CaCu2ZrS4 (space group Pc), +1.2% biaxial strain in the (100) plane; PBEsol; volume 17.4 Å^3/atom
Hf2Ti3N5 (space group Immm), -1.5% biaxial strain in the (010) plane; PET-OMAD-S (machine-learned potential); volume 10.0 Å^3/atom
Ni₇Fe₃Mn₂ (space group Fmmm, orthorhombic); r²SCAN (remark: doubtful: it relaxed to a cell whose proportions differ from the given one's by over 8%); volume 11.5 Å^3/atom
GaCuI₄ (space group P2/m, monoclinic); PBE+D3; volume 31.6 Å^3/atom; vs experimental value: GaCuI4 (I-4): volume = 35.91 Å³/atom (diffraction)
WCd₂ZnN₄ (space group Pc, monoclinic); r²SCAN; volume 14.3 Å^3/atom
Ti₂Hf₃N₅ (space group R3̄m, rhombohedral), -1% uniaxial strain along [11-20]; PBE; volume 10.9 Å^3/atom
ZrHfCN (space group R3m, rhombohedral), -2% biaxial strain in the (0001) plane; PET-OMAD-S (machine-learned potential); volume 11.7 Å^3/atom
SbAlPAs (space group P3m1, trigonal); LDA; volume 26.2 Å^3/atom
ZrTiWC (space group P-6m2); PBEsol; volume 14.6 Å^3/atom
SnBi2Te4 (space group I-4m2); LDA; volume 33.6 Å^3/atom
hexagonal tungsten disilicide (space group P6₄22, hexagonal); r²SCAN; volume 13.4 Å^3/atom; vs experimental value: WSi2 (I4/mmm): volume = 13.48 Å³/atom (diffraction)
Sc₅InN₆ (space group P6̄m2, hexagonal); r²SCAN; volume 13.7 Å^3/atom
Y₂PF₃ (space group Cmmm, orthorhombic); PET-MAD-S 1.6 (machine-learned potential); volume 24.0 Å^3/atom
copper(I) sulfide (space group Cmcm, orthorhombic); SevenNet-l3i5 (machine-learned potential); volume 16.6 Å^3/atom; vs experimental value: Cu2S (P43212): volume = 15.02 Å³/atom (diffraction)
rutile GeO2 (space group P42/mnm); LDA; volume 9.4 Å^3/atom; vs experimental value: volume = 9.26 Å³/atom (diffraction)
W₂SeTe₃ (space group P3̄m1, trigonal), at 2 GPa; SevenNet-0+D3(BJ) (machine-learned potential); volume 22.6 Å^3/atom
AlGaP₂ (space group Cm, monoclinic), -0.8% biaxial strain in the (001) plane; PBE; volume 20.7 Å^3/atom
Li₃SbTe₄ (space group P4̄3m, cubic); PBE; volume 39.8 Å^3/atom
SnSi₅Ge₆ (space group Pm, monoclinic), -1.6% uniaxial strain along [100]; PET-OMAD-S (machine-learned potential); volume 22.1 Å^3/atom
Zr3Si3N8 (space group C2); PBEsol; volume 11.8 Å^3/atom
Pb3HgMgTe5 (space group R3m), at 2 GPa; rSCAN; volume 30.7 Å^3/atom
cubic boron antimonide; PBEsol; volume 17.8 Å^3/atom
ZnSnS₂ (space group Pm, monoclinic); r2SCAN+rVV10; volume 25.5 Å^3/atom
InB5N5P (space group P3m1); rev-vdW-DF2; volume 9.9 Å^3/atom